First-principles data

GeSi2N4 [Cc], neutral Si_Ge defect, 28-atom cell by r²SCAN -> calculated largest energy gap near the Fermi level 4.055 eV, calculated E_LUMO − E_HOMO 4.055 eV
pyrite-type ZnSe2 by HSE -> calculated largest energy gap near the Fermi level 1.670 eV, calculated E_LUMO − E_HOMO 1.670 eV
ordered Cd0.5Zn0.5Al2O4 [Cm], neutral V_O defect (site 2 of 8), 28-atom cell by LDA -> calculated largest energy gap near the Fermi level 1.020 eV, calculated E_LUMO − E_HOMO 0.707 eV
ordered AlP0.5As0.5 [Cm] by GGA-PBEsol -> calculated largest energy gap near the Fermi level 1.376 eV, calculated E_LUMO − E_HOMO 1.376 eV
ordered Ge0.75Si0.25 [R-3m], neutral Si_Ge defect (site 1 of 3), 72-atom cell by PBE0@PBE -> calculated largest energy gap near the Fermi level 1.563 eV, calculated E_LUMO − E_HOMO 1.563 eV
CdI2-type MgBr2, Se_Br defect, under -0.5% of biaxial strain in the (0001) plane, 1 in 18 by PBE+D3(BJ) -> calculated largest energy gap near the Fermi level 3.423 eV, calculated E_LUMO − E_HOMO 0.464 eV [measured: undoped MgBr2 (P-3m1): band gap = 8.2 eV]
La3CuGeSe7 [P63], neutral Ge_Se defect (site 2 of 3), 24-atom cell by HSE (remark: doubtful: the moment doesn't fit the electron count, so bands are partly filled on this k-mesh) -> calculated largest energy gap near the Fermi level 0.378 eV, calculated E_LUMO − E_HOMO 0.000 eV, total magnetization of the cell 1 Bohr magnetons, maximum local spin moment 0.259 Bohr magnetons [measured: undoped La3CuGeSe7 (hexagonal, P63): band gap = 2.0 eV (approximate value)]
In4GaAlN6 [P3m1] by GGA-PBEsol -> calculated largest energy gap near the Fermi level 0.205 eV, calculated E_LUMO − E_HOMO 0.205 eV
ordered W0.5Mo0.5SSe [P3m1], neutral W_Se defect (next to 3 Mo), 24-atom cell by HSE03 (remark: doubtful) -> calculated largest energy gap near the Fermi level 0.338 eV [measured: W0.5Mo0.5SSe (alloy, P63/mmc): optical gap = 1.74 eV (nanostructure, UV-Vis absorbance)]
WS2 [P63/mmc], Nb_W defect, 1 in 8 by GGA-PBE -> calculated largest energy gap near the Fermi level 0.721 eV, calculated E_LUMO − E_HOMO 0.000 eV [measured: WS2 (layered van der Waals crystal, P63/mmc): band gap = 1.4 eV (300 K, ionic liquid-gated ambipolar transistor transfer curves)]
BN [P-6m2], neutral V_B defect (site 1 of 2), 36-atom cell by r2SCANh -> calculated largest energy gap near the Fermi level 2.352 eV, calculated E_LUMO − E_HOMO 0.000 eV, total magnetization of the cell 2.999 Bohr magnetons, maximum local spin moment 0.622 Bohr magnetons [measured: undoped BN (P-6m2): optical gap = 6.04 eV (deep-UV cryogenic micro-photoluminescence of the exciton)]
2H-WSe2 [P63/mmc], As_Se defect, 1 in 16 by r2SCAN+rVV10 -> calculated largest energy gap near the Fermi level 0.872 eV, calculated E_LUMO − E_HOMO 0.000 eV [measured: undoped WSe2 (P63/mmc): band gap = 1.35 eV (295 K, optical absorption and photoresponse)]
ordered Cd0.25Zn0.75O [P3m1], under +0.75% of biaxial strain in the (0001) plane by r2SCAN+D3(BJ) -> calculated largest energy gap near the Fermi level 0.560 eV, calculated E_LUMO − E_HOMO 0.560 eV [measured: Cd0.25Zn0.75O (alloy, P63mc): band gap = 2.46 eV (film, near-band-edge luminescence)]
Cd7S5Te2 [R3m], neutral V_S defect (site 2 of 5), 42-atom cell by HSE -> calculated largest energy gap near the Fermi level 0.584 eV, calculated E_LUMO − E_HOMO 0.584 eV
GeBiSbSe4, neutral Se_Sb defect in a sheet, 28-atom cell by vdW-DF2 -> calculated largest energy gap near the Fermi level 0.637 eV, calculated E_LUMO − E_HOMO 0.000 eV
MoSSe [P3m1] by HSE06@PBE -> calculated largest energy gap near the Fermi level 1.111 eV, calculated E_LUMO − E_HOMO 1.111 eV [measured: MoSSe (P3m1): band gap = 1.96 eV (film, 1 layer, 13 K, scanning tunnelling spectroscopy)]